Crystal  Symmetry  System  Method  Remark  Result  measured
AuAg4In  P3m1  -  PET-OMAD-S (machine-learned potential)  without LO-TO splitting  maximum zone-center phonon frequency (no LO-TO splitting) 168 cm⁻¹  -
GeO4V  I-4, No. 82  -  r2SCAN  without LO-TO splitting  maximum zone-center phonon frequency (no LO-TO splitting) 908 cm⁻¹  -
NbCrN  P4/nmm  -  LDA  -  mean atomic volume 10.7 Å³ per atom  volume 11.36 Å³/atom (diffraction)
Na3SeO4H  P-43m  -  MACE-MPA-0 (machine-learned potential)  without LO-TO splitting  maximum zone-center phonon frequency (no LO-TO splitting) 785 cm⁻¹  -
Au2F8Mg  C2/m, No. 12  -  TASK  doubtful  average electron effective mass 1.51 m0  -
Cu3HfS3Se  R3m, No. 160  -  AM05  -  mean atomic volume 21.1 Å³ per atom  -
GaRuZn  Cmcm, No. 63  -  r2SCAN  -  mass per unit volume 9.453 g/cc; mean NN distance 2.551 angstrom; lattice parameter a 4.412 angstrom; b lattice parameter 8.449 angstrom; unit-cell parameter c 4.452 angstrom; average Zn-site bond length (14 nearest neighbors) 2.802 angstrom  -
Ag2Br6PbSn  Cm, No. 8  (001) in-plane biaxial strain of +2%  r2SCAN+rVV10  -  mean atomic volume 35.2 Å³ per atom  -
BaO3W  Pm-3m, No. 221  -  HSE06  -  mean atomic volume 13.0 Å³ per atom  -
BaCdPt4  F-43m, No. 216  (001) in-plane biaxial strain of +2%  PBEsol  without LO-TO splitting  maximum zone-center phonon frequency (no LO-TO splitting) 199 cm⁻¹  -
AgGa2SbSe2  I-4m2, No. 119  -  HSE06  doubtful: it includes the strain energy of another functional's geometry  heat of formation -0.41 eV per atom  -
AlGaO4Pb  P4/nbm, No. 125  -  r2SCAN  -  heat of formation -2.04 eV per atom  -